First-principles data

At the DFT-PBEsol level, the (010) surface of GeSiCSn (Pmm2) (13.2 Å film) shows a N(E) within ~0.2 eV of EF of 0.210 states/eV per atom.
According to MACE-MPA-0 (machine-learned potential), a neutral vacancy on the Ni sublattice (VNi) (next to 4 Fe, 4 Mn and 4 Ni) in Fe3MnNi4 (P2/m, monoclinic) (32 atoms per supercell, pure elements as reference) has a ΔEf of 1.9 eV.
According to vdW-DF3-opt1, the (010) surface of Ca2GaSi (Amm2) (8.8 Å film) has a vacuum work function of 3.4 eV.
At the DFT-r2SCAN level, a (010) slab of Au5Cu6Ni (Cmmm, orthorhombic) (11.7 Å thick layer) (remark: doubtful) shows a N(E) within ~0.2 eV of EF of 0.271 states/eV per atom.
According to HSE12s, a (0001) film of MoRu2 (about 13 Å thick) has a N(E) within ~0.2 eV of EF of 0.794 states/eV per atom.
According to DFT-HSE06, a Mo atom occupying a Ru lattice site (MoRu) in pyrochlore Lu2O7Ru2 (on 1 of 8 sublattice sites) (remark: doubtful: it includes the strain energy of another functional's geometry) has a ΔE_sub of -2.1 eV.
At the r²SCAN+SOC level, a neutral Zr vacancy in ZrZn3 (P63/mmc) (24-atom cell) shows a N(E) within ~0.4 eV of EF of 0.406 states/eV per atom.
In the lab, bulk V (Im-3m) shows a band gap of 0 eV (a metal, no gap). According to HSE12, a (111) slab of bcc vanadium (3.4 Å thick layer) has a computed band gap of 0.0 eV.
At the DFT-PBEsol level, KAlSeTe (I212121) shows an average high-frequency dielectric constant of 5.249 and an orientationally averaged refractive index in the long-wavelength limit of 2.291.
At the DFT-PBEsol level, Co5Ir2Rh3 (P3m1, trigonal) shows a cell length a of 2.625 Å and a c-axis lattice parameter of 20.63 Å.
At the mBEEF level, the (010) surface of CsRbO2Cl (Cm) (4.9 Å film) shows a vacuum work function of 4.4 eV.
At the DFT-HSE06 level, In9Mg2PbZr4 (Cm, monoclinic) (dopant pair: middle) (remark: doubtful: it includes the strain energy of another functional's geometry) shows a binding energy Eb of the defect pair (negative for attraction) of -0.090 eV.